Computed values

| compound | symmetry | case | theory | remark | result | experiment |
|---|---|---|---|---|---|---|
| NbHf4 | P-3m1 | - | AM05 | - | DOS within ~0.2 eV of E_F 0.894 states/eV per atom | - |
| Sc | Fm-3m | - | revPBE | - | DOS within ~0.2 eV of E_F 2.064 states/eV per atom; average Fermi velocity 2.532 10⁵ m/s | - |
| Ni3Pt3RuMn | P4mm | +3% (001) biaxial strain | r2SCAN | - | DOS within ~0.2 eV of E_F 0.651 states/eV per atom; spin polarization P close to the Fermi level -46.26 %; max. atomic spin moment m_s 3.965 μB | - |
| NiPdGe | P3m1 | +0.8% (0001) biaxial strain | PBEsol | doubtful: it relaxed to a cell whose proportions differ from the given one's by over 8% | DOS within ~0.2 eV of E_F 0.568 states/eV per atom; E_strain 0.636 meV per atom; mean in-plane normal stress in the tension-positive convention 1.278 GPa | - |
| WGeSi | P4/mmm | - | PBEsol | - | DOS within ~0.2 eV of E_F 0.183 states/eV per atom | - |
| nickel | Fm-3m | - | LDA | - | DOS within ~0.2 eV of E_F 1.775 states/eV per atom; average Fermi velocity 2.714 10⁵ m/s; spin polarization P close to the Fermi level -79.80 %; max. atomic spin moment m_s 0.667 μB | ordered moment 0.6 μB (for Ni, reduced to saturation at 0 K) |
| Ge2ScGaSe5 | P3m1 | - | rSCAN | doubtful | DOS within ~0.2 eV of E_F 0.075 states/eV per atom | - |
| Mo3Zr3Si2 | R32 | +2% (0001) biaxial strain | LDA | - | DOS within ~0.2 eV of E_F 1.017 states/eV per atom | - |
| IrPt | R-3m | - | LDA | - | DOS within ~0.2 eV of E_F 1.340 states/eV per atom; average Fermi velocity 4.886 10⁵ m/s | - |
| WZrN2 | P-6m2 | - | PBE | - | DOS within ~0.2 eV of E_F 0.201 states/eV per atom; average Fermi velocity 2.807 10⁵ m/s | - |
| RuNiGe2 | Pmc21 | +2.4% biaxial strain in the (001) plane | r2SCAN | - | DOS within ~0.2 eV of E_F 0.216 states/eV per atom; E_strain 12.66 meV per atom; mean in-plane normal stress in the tension-positive convention 5.964 GPa | - |
| HfMoP2 | P-3m1 | - | r2SCAN | - | DOS within ~0.2 eV of E_F 0.389 states/eV per atom; average Fermi velocity 3.944 10⁵ m/s | - |